Computed values

Within GGA-PBEsol, CdZn4STe4 (space group Imm2, #44) is found to have a computed smallest direct gap of 1.042 eV.

Within r²SCAN, LaLuTaNbO8 (space group P2, #3) ((010) in-plane biaxial strain of +1%) is found to have a computed smallest direct gap of 4.173 eV.

ordered Hg0.5Zn0.5S (space group P3m1, #156) (ε = +3% along [11-20], all other strain components zero) was studied in GGA-PBEsol, where its computed smallest direct gap equals 0.310 eV.

OsSnO (space group Pmn21) (+1.2% biaxial strain in the (001) plane) was studied in r²SCAN, where its computed smallest direct gap equals 0.780 eV.

Within HSE, Hf2Sn2S7Se (space group Cm, #8) (ε = +3% along [001], all other strain components zero) is found to have a computed smallest direct gap of 0.756 eV.

Within HSE06@PBE, Bi5Sb3Se12 (space group Pm, #6) (+3.6% [100]/[010] shear strain) is found to have a computed smallest direct gap of 1.475 eV.

MgGeO3 (space group R32) (+1.6% biaxial strain in the (11-20) plane, other dimensions held) was studied in PBE+D3, where its computed smallest direct gap equals 2.759 eV. Experimentally, unstrained MgGeO3 (Pbca) has an optical gap of 5.68 eV (polycrystal, 295 K, diffuse reflectance).

Within HSE, M'-yttrium tantalate (space group P2/c, #13) ((001) in-plane biaxial strain of -2.25%) is found to have a computed smallest direct gap of 6.034 eV. In the lab, unstrained YTaO4 (C2/c) shows a band gap of 5.0 eV (transmittance).